Q: What does PBEsol give for VTaSb₂O₁₀ (space group Cm, no. 8)?
A: The calculated energy gap is 1.1 eV.

Q: What does RPBE give for the (112̄0) Ge₅Si surface (space group P3m1, no. 156) (8.1-Å-thick slab passivated with hydrogen) (remark: doubtful: it includes the strain energy of another functional's geometry)?
A: The surface energy γ relative to the bulk crystal and gas-phase H₂ is 0.297 J/m².

Task: estimate the r²SCAN result for the (001) surface of rock-salt MgS (space group Fm-3m) (10.4 Å film).
Answer: E_vac − E_VBM 5.8 eV

Q: What does PBE give for a (001) film of NiGe (about 9 Å thick, with Si for the outermost Ge) (remark: doubtful)?
A: The electronic DOS in a window of about ±0.2 eV centered on the Fermi energy is 0.559 states/eV per atom.

Task: estimate the r²SCAN result for a neutral vacant germanium site (Va_Ge) (next to 1 Ge, 6 Pt and 1 Si) in ordered PtGe₀.₃₇₅Si₀.₆₂₅ (space group Pm, no. 6) (32-atom host supercell, chemical potentials taken from the elemental phases) (remark: doubtful).
Answer: defect formation enthalpy ΔHf 0.4 eV

Q: What does r²SCAN give for Hf2N2O (space group I4/mmm)?
A: The atomic volume is 17 Å³ per atom.

Task: estimate the PET-OMat-S (machine-learned potential) result for CoNiGeSi (space group P21/m).
Answer: Voigt–Reuss–Hill shear modulus 64.58 GPa and polycrystalline Young's modulus (Hill) 170.9 GPa

Q: What does HSE06 give for a nitrogen-for-oxygen substitution (N_O) in 2H delafossite copper gallium oxide (sublattice concentration 1/16)?
A: The calculated maximum gap around the Fermi energy is 1.502 eV, the calculated energy separation between the highest filled and lowest empty states is 0.000 eV, the net spin magnetization integrated over the cell is 1 μB and the maximum spin magnetic moment on a single atom is 0.305 μB.
Experiment gives undoped CuGaO2 (phase not stated) an optical gap of 3.6 eV (direct absorption edge, at F and L points).

Task: estimate the WC result for the (110) surface of LiZnP (space group F-43m) (6.1 Å film).
Answer: E_vac − E_VBM 4.1 eV

Task: estimate the r²SCAN result for a neutral vacant germanium site (Va_Ge) in Si₂CGe (space group P3m1, no. 156) (36-atom host supercell, chemical potentials taken from the elemental phases) (remark: doubtful: it includes the strain energy of another functional's geometry).
Answer: defect formation enthalpy ΔHf -1.7 eV

Q: What does LDA give for an atomically thin sheet of gold(I) bromide (space group P4₂/ncm, no. 138) (2 layers thick)?
A: The electron affinity is 4.0 eV.

Task: estimate the r²SCAN result for ordered Mg₀.₂Zn₀.₈O (space group Cm, no. 8).
Answer: calculated maximum gap around the Fermi energy 1.516 eV and calculated energy separation between the highest filled and lowest empty states 1.516 eV
When Mg0.2Zn0.8O (alloy, wurtzite, P63mc) is measured, the optical gap is 3.75 eV (film, 300 K, nominal composition, Mg fraction 0.1725 by EDX, Tauc plot of absorption).

Q: What does PBE give for a fluorine-for-oxygen substitution (F_O) (next to 2 Al and 2 Sc) in scandium aluminate (space group R32, no. 155) (sublattice concentration 1/24) (remark: doubtful: the moment doesn't fit the electron count, so bands are partly filled on this k-mesh)?
A: The net spin magnetization integrated over the cell is 0.890 μB and the maximum spin magnetic moment on a single atom is 0.079 μB.

Task: estimate the vdW-DF-cx result for the (110) MoTiSi₂ surface (space group P2₁/m, no. 11) (9.2 Å thick film).
Answer: electronic DOS in a window of about ±0.2 eV centered on the Fermi energy 0.632 states/eV per atom

Q: What does LDA give for a sheet of C (space group R-3m) (1 layer) (remark: doubtful: differences from other cells or methods may come from unequal k-meshes, smearings or other settings; without LO-TO splitting)?
A: The maximum zone-center phonon frequency (no LO-TO splitting) is 1614 cm⁻¹.

Q: What does PBEsol give for alpha-alane (aluminum hydride)?
A: The calculated energy gap is 2.4 eV.
When it is measured, the optical gap is 3.72 eV (powder, UV-vis diffuse reflectance absorption edge).